Q: What does GW (G0W0@PBEsol) give for PbCl2 [Fm-3m, cubic] (+1.5% uniaxial strain along [110])?
A: The calculated min. direct gap is 5.011 eV.
Experiment gives PbCl2 (Pnma) a band gap of 4.86 eV (probably a direct gap, at an unstated temperature, from optical spectra, on microcrystals embedded in NaCl).

Task: estimate the BLYP result for MnSe [R-3m, rhombohedral] (at 4 GPa).
Answer: V/N 19.7 Å³/atom
In experiments on MnSe (P63mc) at ambient pressure, the volume is 24.70 Å³/atom (diffraction).

Task: estimate the DFT (PBEsol) result for ordered W0.5Mo0.5N [P-3m1, trigonal] (-4.5% uniaxial strain along [1-100]).
Answer: DOS within ~0.2 eV of EF 0.467 states/eV per atom and average Fermi velocity 7.022 10⁵ m/s

Task: estimate the DFT (PBEsol) result for ordered MnSe0.5Te0.5 [P-6m2, hexagonal] (+2.4% biaxial strain in the (0001) plane).
Answer: magnetization M 0.00 μ_B/atom

Task: estimate the r2SCAN meta-GGA result for ordered Hf0.5Zr0.5O2 [I-4m2, tetragonal].
Answer: C33 232.4 GPa, C44 24.28 GPa, Poisson's ratio (Hill) 0.389, vL (polycrystal) 6.214 km/s, isotropic aggregate VS 2.646 km/s and θD from the mean sound velocity 367.8 K

Q: What does CHGNet 0.3.0 (machine-learned potential) give for α-MoSi2 [I4/mmm, tetragonal] (+1% biaxial strain in the (110) plane)?
A: The strain-induced change in total energy is 1.648 meV per atom and the mean in-plane stress σ∥ (positive = tensile) is 2.092 GPa.

Q: What does revPBE give for K2MgHfO4 [C2/m]?
A: The electron effective mass m* is 0.79 mₑ.

Task: estimate the DFT-LDA result for PtWS4 [P-6m2, hexagonal].
Answer: DOS within ~0.2 eV of EF 0.484 states/eV per atom